{"compound": "W2Fe3Si", "space_group": "P63/mmc", "method": "MACE-MPA-0 (machine-learned potential)", "bulk modulus [GPa]": 343}
{"compound": "Pd5Te", "space_group": "Cmmm", "system": "neutral Te vacancy, 36-atom cell", "method": "r²SCAN", "average nearest-neighbor outward relaxation at the defect site [Å]": -0.072, "largest displacement magnitude among host-lattice atoms [Å]": 0.238}
{"compound": "(10-11)-oriented zinc metagermanate ilmenite surface", "system": "4.1 Å film", "method": "HSE", "calculated minimum direct band gap [eV]": 4.059}
{"compound": "(001)-oriented ScAsSe surface", "space_group": "Pnma", "system": "4.5 Å film", "method": "r2SCAN+D3(BJ)-ATM", "specific surface energy [J/m²]": 0.55}
{"compound": "3R beta-CuCNS", "space_group": "R3m", "system": "vanadium at the copper position, 25% V", "method": "HSE", "remark": "doubtful: the run may have ended in a false, metastable or unconverged electronic or spin state", "calculated width of the largest electronic gap close to E_F [eV]": 1.350, "calculated highest occupied to lowest unoccupied eigenvalue gap [eV]": 0.000, "experiment": "undoped CuCNS (beta, hexagonal (rhombohedral), R3m): band gap = 3.6 eV (powder, UV-visible absorption)"}
{"compound": "Ga9Zn3Sr", "space_group": "P-1", "system": "neutral native strontium interstitial, 26-atom cell, from the pure elements", "method": "GGA-PBEsol", "remark": "doubtful: a label or description may not fit the structure that was computed", "energy of formation [eV]": -0.04}
{"compound": "MoNbGe4", "space_group": "C2/m", "system": "chromium at the molybdenum position, 1 in 6", "method": "r²SCAN", "energy of substitution [eV]": 1.17}
{"compound": "NbSnS2Se2", "space_group": "P-3m1", "system": "neutral S interstitial, 24-atom cell, from the pure elements", "method": "HSE06+D3(BJ)", "remark": "doubtful: it includes the strain energy of another functional's geometry", "energy of formation [eV]": 0.57}
{"compound": "Nb2CSe2", "space_group": "R-3m", "method": "r2SCAN+D3(BJ)", "electronic DOS in a window of about ±0.2 eV centered on the Fermi energy [states/eV per atom]": 0.209}
{"compound": "Zr5N2", "space_group": "P-1", "system": "titanium at the zirconium position (site 2 of 3), 1 in 20", "method": "HSE", "electronic DOS in a window of about ±0.4 eV centered on the Fermi energy [states/eV per atom]": 0.452}
{"compound": "Mo3ZrHf2N6", "space_group": "P-62m", "method": "vdW-DF-C09", "electronic DOS in a window of about ±0.4 eV centered on the Fermi energy [states/eV per atom]": 0.300}
{"compound": "FeB (iron monoboride)", "space_group": "Cmcm", "system": "nickel at the iron position, 1 in 12", "method": "DFT-LDA", "remark": "doubtful: it includes the strain energy of another functional's geometry", "energy of substitution [eV]": 0.42}